| compound | space group | system | method | result | experimental value |
|---|---|---|---|---|---|
| rock-salt lithium chloride | Fm-3m | - | GGA-PBEsol | static relative permittivity 11.4 | static permittivity = 11.86 (rock salt) |
| CaZn2Ga2 | P4/nmm | - | AM05 | V/N 18.5 Å^3/atom | - |
| ZrSiN2O | P21 | - | r2SCAN meta-GGA | lowest Γ-point phonon frequency excluding acoustic modes (imaginary reported as negative) 118.7 cm⁻¹ | - |
| Sr2ZrTiO6 | Amm2 | - | HSE06 hybrid DFT | theoretical min. direct gap 3.933 eV | - |
| Li2ThN2 | P-3 | - | r2SCAN+rVV10 | V/N 12.9 Å^3/atom | volume = 13.11 Å³/atom (diffraction) |
| MgZn3O4 | Cm | - | GGA-PBE | length of lattice vector a 11.96 Å; lattice parameter b 3.293 Å; lattice constant c 5.679 Å; D_calc 4.801 g/cm³; mean nearest-neighbour (NN) spacing 1.993 Å; β angle of the conventional unit cell 118.3 degrees | - |
| SnGe | P63mc | - | GGA-PBE | E_form 0.04 eV atom⁻¹ | - |
| Ga4Br7 | R-3m | biaxial ε∥ = +1.5%, (0001) plane | GGA-PBEsol | V/N 31.2 Å^3/atom | - |